compound, symmetry, system, functional, remark, result, experiment
MgZn3O4, P3m1, "neutral Mg vacancy, 32-atom cell", PBE0, "doubtful: the moment doesn't fit the electron count, so bands are partly filled on this k-mesh", calculated widest gap in the density of states around EF 1.996 eV; calculated E_gap (HOMO-LUMO) 0.000 eV; total magnetic moment per cell 1 Bohr magnetons; maximum local spin moment 0.361 Bohr magnetons, "Mg0.25Zn0.75O (alloy, wurtzite, P63mc): band gap = 3.8 eV (film, 300 K, optical absorption)"
Zr2HfGeO8, Pm, "Nb atom occupying a Zr lattice site (NbZr) (site 1 of 2), sublattice concentration 1/4", PBEsol0, -, calculated widest gap in the density of states around EF 4.036 eV; calculated E_gap (HOMO-LUMO) 2.093 eV; total magnetic moment per cell 1 Bohr magnetons; maximum local spin moment 0.379 Bohr magnetons, -
Ge2SiN4, P2_1/m, "neutral Si self-interstitial (Si_i), 28 atoms/cell", r2SCAN meta-GGA, -, calculated widest gap in the density of states around EF 1.597 eV; calculated E_gap (HOMO-LUMO) 1.066 eV, -
α-mercury sulfide, -, "N atom occupying a S lattice site (NS), sublattice concentration 1/12", PBE+D3(BJ), -, calculated widest gap in the density of states around EF 0.494 eV; calculated E_gap (HOMO-LUMO) 0.494 eV, "undoped HgS (red HgS, P3121): band gap = 2.1 eV"
HfZrO4, P-4m2, -, HSE06@PBE, -, calculated widest gap in the density of states around EF 6.301 eV; calculated E_gap (HOMO-LUMO) 6.301 eV, -
TiO2 (titanium dioxide), Fd-3m, "neutral Ti vacancy defect (VTi), 24 atoms/cell", GGA-PBE, -, calculated widest gap in the density of states around EF 2.829 eV; calculated E_gap (HOMO-LUMO) 0.000 eV, TiO2 (TiO2(B)): band gap = 3.0 eV (n-type)
montroydite (mercuric oxide), Pnma, "neutral Hg vacancy defect (VHg), 32 atoms/cell", PBE+D3(BJ), -, calculated widest gap in the density of states around EF 0.621 eV; calculated E_gap (HOMO-LUMO) 0.478 eV, "undoped HgO (Pnma): band gap = 2.19 eV (powder, photoconductivity)"
ordered Ge0.5Si0.5O2, C2, "N atom occupying an O lattice site (NO) (site 2 of 5), sublattice concentration 1/24", GGA-PBEsol, -, calculated widest gap in the density of states around EF 2.816 eV; calculated E_gap (HOMO-LUMO) 0.968 eV, -
SnTiS2Se2, P3m1, -, HSE06 hybrid DFT, -, calculated widest gap in the density of states around EF 0.874 eV; calculated E_gap (HOMO-LUMO) 0.874 eV, -
ordered MgSn0.5Si0.5N2, I-4, "neutral Mg-on-Si antisite (MgSi), 40 atoms/cell", HSE06 hybrid DFT, -, calculated widest gap in the density of states around EF 2.421 eV; calculated E_gap (HOMO-LUMO) 0.191 eV; total magnetic moment per cell 2 Bohr magnetons; maximum local spin moment 0.289 Bohr magnetons, -
ordered PbS0.5Se0.25Te0.25, P-1, "neutral S-on-Se antisite (SSe), 32 atoms/cell", HSE06@PBE, -, calculated widest gap in the density of states around EF 0.805 eV; calculated E_gap (HOMO-LUMO) 0.805 eV, -
GaB4N3P2, R3m, "Al atom occupying a Ga lattice site (AlGa), sublattice concentration 1/4", HSE03, -, calculated widest gap in the density of states around EF 0.522 eV; calculated E_gap (HOMO-LUMO) 0.522 eV, -
tetragonal lanthanum niobate, -, "neutral La vacancy defect (VLa), 24 atoms/cell", DFT-LDA, -, calculated widest gap in the density of states around EF 3.723 eV; calculated E_gap (HOMO-LUMO) 0.000 eV, "LaNbO4 (C2/c): optical gap = 4.35 eV (from a fit that allows for excitons, at an unstated temperature, by diffuse reflectance, on a powder)"
ordered Hf0.5Zr0.25Ti0.25O2, I-42m, "neutral O vacancy defect (VO) (4-fold site), 24 atoms/cell", r2SCAN meta-GGA, -, calculated widest gap in the density of states around EF 2.752 eV; calculated E_gap (HOMO-LUMO) 0.785 eV, -
ordered Sn0.25Ge0.25Si0.5O2, C2, "Sb atom occupying a Ge lattice site (SbGe), sublattice concentration 1/4", GGA-PBEsol, -, calculated widest gap in the density of states around EF 1.841 eV; calculated E_gap (HOMO-LUMO) 0.532 eV, -
ordered In0.25Ga0.75Se0.75S0.25, P3m1, -, DFT-LDA, -, calculated widest gap in the density of states around EF 0.564 eV; calculated E_gap (HOMO-LUMO) 0.564 eV, -